DFT results

With PBE, we obtain for Nb2O5 (space group Pmm2) (+3% biaxial strain in the (001) plane) a lattice parameter a of 3.954 Å, a b lattice parameter of 7.638 Å, a lattice constant c of 6.120 Å, a mass per unit volume of 4.776 g/cm3, an average nearest-neighbour interatomic distance of 1.957 Å and a shortest O nearest-neighbour distance of 1.906 Å. Experimentally, unstrained Nb2O5 (monoclinic) has a density of 4.6 g/cm³.

With LDA, we obtain for InAl4BN6 (space group P3m1) a lattice parameter a of 3.076 Å, a lattice constant c of 15.05 Å, a mass per unit volume of 4.276 g/cm3 and an average nearest-neighbour interatomic distance of 1.816 Å.

With PBEsol, we obtain for InAlN2 (space group P3m1) (-0.5% biaxial strain in the (0001) plane) a lattice parameter a of 3.291 Å, a lattice constant c of 5.465 Å, a mass per unit volume of 5.503 g/cm3, an average nearest-neighbour interatomic distance of 1.950 Å, a shortest Al nearest-neighbour distance of 1.865 Å and a distance from Al to its farthest first-shell neighbor of 1.978 Å.

With PBE, we obtain for WCrN (space group No. 129) (ε_[110] = +1%, uniaxial) a lattice parameter a of 2.984 Å, a lattice constant c of 7.307 Å, a mass per unit volume of 12.75 g/cm3, an average nearest-neighbour interatomic distance of 2.061 Å, a shortest Cr nearest-neighbour distance of 2.025 Å and a distance from Cr to its farthest first-shell neighbor of 2.025 Å.

With PBE, we obtain for ordered In₀.₅Ga₀.₅As (space group No. 156) a lattice parameter a of 4.211 Å, a lattice constant c of 6.953 Å, a mass per unit volume of 5.200 g/cm3, an average nearest-neighbour interatomic distance of 2.543 Å, a shortest In nearest-neighbour distance of 2.626 Å and a distance from In to its farthest first-shell neighbor of 2.681 Å.

Calculations on Ag₂CuSn (space group No. 25) with PBEsol yield a lattice parameter a of 4.616 Å, a b lattice parameter of 5.856 Å, a lattice constant c of 4.977 Å, a mass per unit volume of 9.826 g/cm3 and an average nearest-neighbour interatomic distance of 2.819 Å.

Calculations on AuCuSn₂ (space group No. 162) (ε_[1-100] = +1.2%, uniaxial) with PBEsol yield a lattice parameter a of 7.411 Å, a lattice constant c of 5.234 Å, a mass per unit volume of 10.07 g/cm3, an average nearest-neighbour interatomic distance of 2.683 Å, a shortest Sn nearest-neighbour distance of 2.746 Å and a distance from Sn to its farthest first-shell neighbor of 2.844 Å.

Calculations on WO3 (space group Pm-3m) with PBE yield a lattice parameter a of 3.827 Å, a mass per unit volume of 6.866 g/cm3 and an average nearest-neighbour interatomic distance of 1.914 Å. When it is measured, a = 3.772 Å (powder). When WO3 (P21/c) is measured, the density is 7.16 g/cm³.

With PBEsol, we obtain for Ba₂CaReS₆ (space group No. 87) a lattice parameter a of 6.853 Å, a lattice constant c of 10.18 Å, a mass per unit volume of 4.817 g/cm3, an average nearest-neighbour interatomic distance of 2.536 Å, a shortest S nearest-neighbour distance of 2.337 Å and a distance from S to its farthest first-shell neighbor of 2.372 Å.

Calculations on CaCuOS (space group No. 47) (at 10 GPa) with PBE yield a lattice parameter a of 3.408 Å, a b lattice parameter of 4.087 Å, a lattice constant c of 4.274 Å, a mass per unit volume of 4.231 g/cm3, an average nearest-neighbour interatomic distance of 2.221 Å and a shortest Ca nearest-neighbour distance of 2.661 Å.

With PBEsol, we obtain for Cu3Au-type PtCu₃ a lattice parameter a of 3.662 Å, a mass per unit volume of 13.04 g/cm3 and an average nearest-neighbour interatomic distance of 2.590 Å. In experiments on PtCu3 (Pm-3m), a = 3.682 Å (ordered Cu3Au type).

With PBE, we obtain for CdGeNSb (space group No. 156) a lattice parameter a of 3.969 Å, a lattice constant c of 6.719 Å, a mass per unit volume of 5.812 g/cm3 and an average nearest-neighbour interatomic distance of 2.178 Å.